Calculated properties

| formula | space group | case | measured | theory | remark | result |
|---|---|---|---|---|---|---|
| Al7P2As4Sb | R3m | - | - | hybrid DFT (HSE06) | - | electron effective mass 0.32 electron masses |
| ordered HfS0.5Se0.5Te | Pm | - | - | r2SCAN+D3(BJ) | - | lattice constant a 6.460 Å; lattice constant b 3.832 Å; lattice constant c 6.628 Å; density 7.319 g/cm³; mean distance to the nearest neighbour 2.675 Å; β of the conventional cell 90.15 ° |
| ZnRh3 | Pmmm | - | - | rev-vdW-DF2 | - | density of states within about 0.2 eV of the Fermi level 1.133 states/eV per atom; mean Fermi velocity 2.805 10⁵ m/s |
| ordered Ga1.5Al1.5BP4 | R3m | - | - | DFT-PBEsol | doubtful | mean electronic relative permittivity 9.852; mean lattice thermal conductivity at 300 K 19.74 W/(m K); lattice thermal conductivity across the c axis at 300 K 23.79 W/(m K); lattice thermal conductivity along the c axis at 300 K 11.65 W/(m K); mean lattice thermal conductivity at 300 K with a single isotope of each element 20.27 W/(m K); long-wavelength refractive index (mean over directions) 3.139 |
| Pd2Ag2Zn | I4/mmm | - | - | DFT (LDA) | - | volume 14.5 Å³ per atom |
| tetragonal yttrium niobate | - | uniaxial strain ε = +1.5% along [001] | unstrained YNbO4 (C2/c): volume 12.36 Å³/atom (diffraction) | DFT (r2SCAN) | - | volume 12.5 Å³ per atom |
| SrPd4In | F-43m | - | - | DFT (r2SCAN) | - | density of states within about 0.2 eV of the Fermi level 0.412 states/eV per atom; Drude plasma energy (mean over directions) 3.908 eV; resistivity times mean free path, ρλ (mean over directions) 16.73 10⁻¹⁶ Ω m² |
| ordered GaP0.2As0.6Sb0.2 | R3m | - | - | N12 | - | lowest optical phonon at the zone centre (negative if imaginary) 37.44 cm⁻¹ |
| hafnium disulfide | P21/c | - | HfS2 (P-3m1): band gap 1.7 eV | DD-RSH-CAM | - | calculated band gap 1.72 eV |
| hexagonal cadmium selenide | - | biaxial ε∥ = -0.5%, (0001) plane | - | PET-OMat-S (machine-learned potential) | - | energy relative to the unstrained cell 0.378 meV/atom; mean in-plane stress, positive in tension -0.406 GPa |
| HgLiCsSe2 | I-4m2 | - | - | PET-OMat-S+D3(BJ) (machine-learned potential) | - | lowest optical phonon at the zone centre (negative if imaginary) 44.13 cm⁻¹ |
| Ag3Pt | P63/mmc | - | - | hybrid DFT (HSE06) | - | calculated band gap 0.00 eV |
| Ru2TaV3 | P4/mmm | - | - | DFT (r2SCAN) | - | resistivity from phonons at 300 K (in the basal plane) 62.13 μΩ cm; resistivity from phonons at 300 K (along c) 69.76 μΩ cm; electron-phonon coupling constant λ 1.415; electrons' mean free path at 300 K 2.706 nm |
| Ba2SiO4 | P21/m | - | Ba2SiO4 (Pnma): volume 15.84 Å³/atom (diffraction) | MACE-MPA-0 (machine-learned potential) | - | volume 18.7 Å³ per atom |
| Bi4As2Se3 | P-3m1 | - | - | mTASK | - | hole mass (harmonic mean over directions) 0.672 m_e |
| ordered Ga0.5Al1.5NP | Pm | uniaxial ε_[001] = +4.5%, ε⊥ = 0 | - | evGW@r2SCAN | - | calculated smallest direct gap 2.033 eV |
| AgCa2O6I | R3 | uniaxial ε_[1-100] = +4.5%, ε⊥ = 0 | - | evGW0@r2SCAN | - | calculated smallest direct gap 3.864 eV |
| In2MgSeSTe2 | P1 | - | - | DFT-PBEsol | - | volume 30.6 Å³ per atom |
| Cu3Au-type Ir3Nb | - | uniaxial strain ε = +2% along [111] | unstrained Ir3Nb (Pm-3m): volume 14.75 Å³/atom (diffraction) | SCAN | - | volume 14.5 Å³ per atom |
| full-Heusler GaMnCo2 | - | uniaxial ε_[111] = +4.5%, ε⊥ = 0 | - | DFT (r2SCAN) | - | mean distance to the nearest neighbour 2.470 Å; shortest distance from Ga to its first shell of neighbours 2.469 Å; longest distance from Ga to its first shell of neighbours 2.573 Å |
| ordered Hf0.5Zr0.5S1.25Te0.75 | Pm | - | - | rVV10 | - | formation energy -1.35 eV per atom |
| MgBa2O3 | Immm | - | - | mBEEF | doubtful | hole mass (harmonic mean over directions) 1.620 m_e |
| Sc3As2S | Immm | biaxial ε∥ = -3%, (100) plane | - | N12-SX | - | calculated band gap 0.00 eV |
| Sn2HfS3Se3 | P3m1 | - | - | evGW0@r2SCAN | - | calculated smallest direct gap 2.246 eV |
| B6Si | R-3m | - | - | rSCAN | - | density of states within about 0.4 eV of the Fermi level 0.098 states/eV per atom |
| GaRbPH | P3m1 | - | - | DFT (LDA) | - | calculated smallest direct gap 1.525 eV |
| AlCu2BSe4 | I-4 | - | - | DFT (r2SCAN) | without LO-TO splitting | highest zone-center phonon 542 cm⁻¹ |
| ZnMo6Si | Pm-3 | - | - | PET-MAD-S 1.6 (machine-learned potential) | - | longitudinal speed of sound in a polycrystal 6.113 km/s; transverse speed of sound in a polycrystal 3.542 km/s; elastic Debye temperature 477.1 K |
| SnCdS2 | C2 | - | - | optB88-vdW | - | formation energy -0.61 eV per atom |
| Zn2MgO3 | P3m1 | biaxial ε∥ = +1%, (0001) plane | - | rigid-ion Morse (force field) | - | energy relative to the unstrained cell 1.769 meV/atom; mean in-plane stress, positive in tension 2.368 GPa |
| lead tetrachloride | I-42m | - | - | RPA@r2SCAN | - | formation energy -0.70 eV per atom |
| trigonal barium disilicide | - | at 2 gigapascals | - | PBEsol+SOC | doubtful | mean Fermi velocity 5.675 10⁵ m/s |